DFT results

At the DFT-r2SCAN level, F4MnORb2 (#63) shows a largest spin moment on one atom of 2.610 μB. According to DFT-PBE, BaFe2O6Ti (#146) has a largest spin moment on one atom of 3.521 μB and a hole mass (harmonic mean over directions) of 1.832 m_e. At the DFT-PBE level, AuPtSi3V (#26) shows a largest spin moment on one atom of 0.000 μB. According to PBE+U, Ag3CrO3 (#136) has a largest spin moment on one atom of 2.920 μB. According to PBE+U, BaCr3O7Y (#35) has a largest spin moment on one atom of 2.960 μB. As measured, NiO6Sr2W (tetragonal B-site ordered double perovskite, I4/m) has an ordered moment of 1.9 μB (for Ni, 1.5 K, neutron powder diffraction). At the mBJ level, cubic NiO6Sr2W (#225) shows a largest spin moment on one atom of 1.796 μB. According to DFT-r2SCAN, Ba2CrP2O9 (P21/m) has a largest spin moment on one atom of 2.210 μB. According to RPBE, Na2MnCl4 (Pbam) (spins ferromagnetic) has a largest spin moment on one atom of 4.692 μB. At the PBE0 level, Ni3O6Se (#146) shows a largest spin moment on one atom of 1.685 μB. According to DFT-PBE, an ultrathin sheet of BiMnScTe4 has a largest spin moment on one atom of 4.228 μB. According to DFT-PBEsol, an ultrathin sheet of Br2FeGaO2 has a largest spin moment on one atom of 3.654 μB. At the DFT-PBE level, CLaMn4 (#38) shows a largest spin moment on one atom of 2.720 μB. When unstrained RbNiCl3 (P63/mmc) is measured, the ordered moment is 1.6 μB (for Ni, extrapolated to 0 K). According to LAK, RbNiCl3 (P63/mmc) (+2% uniaxial strain along [0001]) has a largest spin moment on one atom of 1.620 μB. Measurements on LiMnO2 (Pmmn) find an ordered moment of 3.69 μB (for Mn, at 11 K, by neutron diffraction, on a powder). At the DFT-r2SCAN level, LiMnO2 (#2) (-4.5% biaxial strain in the (001) plane) shows a largest spin moment on one atom of 3.540 μB. At the DFT-r2SCAN level, AsFeKO4 (#19) shows a largest spin moment on one atom of 3.620 μB. According to DFT-PBEsol, MnO3Sn (#148) (on the lattice of MnGeO3) has a largest spin moment on one atom of 4.197 μB. According to DFT-PBE, Co3Ga16Lu4 (#123) has a largest spin moment on one atom of 0.000 μB. At the PBE+U level, Gd2Ge3Zn6 (#189) shows a largest spin moment on one atom of 6.930 μB. According to DFT-r2SCAN, LiCr3Mn2O8 (R-3m) has a largest spin moment on one atom of 4.210 μB. At the mBJ level, As2CrKS7 (#5) shows a largest spin moment on one atom of 2.693 μB. At the PBE+U level, Ca3Co3B4O12 (R3) shows a largest spin moment on one atom of 2.700 μB. At the PBE+U level, Ca2FO3V (#129) shows a largest spin moment on one atom of 1.810 μB. According to DFT-PBEsol, BaCaMn2O6 (#225) (remark: not the ground state) has a largest spin moment on one atom of 2.664 μB. At the PBE+U level, Rb2Mn8O17 (C2/m) shows a largest spin moment on one atom of 3.430 μB. At the DFT-PBE level, AgLiMn2O4 (#10) shows a largest spin moment on one atom of 3.579 μB. At the PBE+U level, CaFeV3O8 (Cmc21) shows a largest spin moment on one atom of 4.300 μB. At the optB86b-vdW+U level, Cd2CoMgO4 (#8) shows a largest spin moment on one atom of 2.659 μB. At the PBE+U level, LiFe2Ga3O8 (Pmna) shows a largest spin moment on one atom of 4.300 μB. According to DFT-r2SCAN, CsGaO4V (#44) has a largest spin moment on one atom of 0.870 μB. According to PBE+U, CoGe2O7Rb4 (#2) has a largest spin moment on one atom of 2.670 μB. According to DFT-PBEsol, MgMn2Se3 (#63) (+3% biaxial strain in the (001) plane, other dimensions held) has a largest spin moment on one atom of 4.598 μB. According to DFT (LDA), Co2PF (R3m) has a largest spin moment on one atom of 1.733 μB.